LAK predicts that the Ag_Pd defect in Al3 Ba1 Pd2 in Cmcm, orthorhombic (substituted fraction x = 1/8) has a density of states within about 0.4 eV of the Fermi energy of 0.402 states/eV per atom.

HSE06 gives Ni2 P2 Sr1(100) in I4/mmm, tetragonal (film thickness 7.8 Å) a work function φ of 3.51 eV.

HSE06 predicts that the V_Ge[0] defect (site 2 of 2) in Ge2 O8 Ta1 Y1 in I-4, tetragonal (24-site supercell) has an average outward displacement of the defect's nearest neighbors of 0.174 angstrom and a largest atomic shift in the host crystal of 0.205 angstrom.

HSE06 gives delafossite AgAlO2 in R-3m a cell length a of 2.888 angstrom, a c of 18.33 angstrom, a mass per unit volume of 6.279 g/cm^3, a mean NN distance of 1.966 angstrom and an average distance between Ag and its 2 nearest neighbours of 2.102 angstrom. In experiments on it, a = 2.89, c = 18.27 Å.

optB88-vdW gives Hf1 Te4 Ti1 in P2/m, monoclinic a density of states within about 0.4 eV of the Fermi energy of 0.445 states/eV per atom.

SOGGA gives the Bi_Mo defect in Hf1 Mo1 O4 in I4_1/amd, tetragonal (substituted fraction x = 1/4) (remark: doubtful: it includes the strain energy of another functional's geometry) a ΔE_sub of 1.54 eV.

r2SCAN gives Ge6 Ni1 Y2(010) in Amm2, orthorhombic (film thickness 5.9 Å) a computed band gap of 0.00 eV.

PET-MAD-S 1.6 (machine-learned potential) predicts that Al1 Ca4 Zn2 in R-3m, rhombohedral has a bulk modulus K of 29 GPa.

r²SCAN+rVV10 gives the Pb_As defect (next to 2 Si) in As4 Ba3 Si2 in C2/c, monoclinic (substituted fraction x = 1/16) (remark: doubtful: it includes the strain energy of another functional's geometry) a ΔE_sub of 2.05 eV.

r2SCAN predicts that Ca3 Si1 Sn2 Sr3 in P-62c, hexagonal has a mean atomic volume of 33.6 Å3/atom.

HISS predicts that the Gd_Hf defect in CdI2-type HfS2 (substituted fraction x = 1/9) has a computed largest eigenvalue gap in the neighborhood of the Fermi level of 2.008 eV and a computed energy gap between occupied and unoccupied states of 0.000 eV. As measured, undoped HfS2 (P-3m1) has a band gap of 1.96 eV (indirect).

rVV10 gives In1 S1 Sb1 in C2/m, monoclinic an electron effective mass m* of 0.15 m_0.

HSE06 predicts that a vanadium-on-tin substitution in chalcopyrite-type ZnSnP2 (substituted fraction x = 1/8) has a computed energy gap between occupied and unoccupied states of 0.856 eV, a net spin magnetic moment per cell of 1 μ_B and a highest spin moment of any atom of 1.194 μ_B.

r2SCAN predicts that the F_B defect (9-fold site) in B4 Nb3 in C2/m, monoclinic (substituted fraction x = 1/20) has a cell length a of 4.563 angstrom, a b-axis length of 14.24 angstrom, a c of 3.164 angstrom, an average bond length at the dopant site (2 nearest neighbors) of 2.165 angstrom and a volume change per atom of 1.267 %.

rev-vdW-DF2 gives a freestanding sheet of NbS3-I (layer count 2) a computed band gap of 0.26 eV. As measured, bulk NbS3 (P-1) has a band gap of 1.0 eV (photoconduction edge).

PBEsol predicts that NbAu4Ag in P4/mmm has a softest optical mode frequency at q = 0 (negative if unstable) of 46.03 cm-1.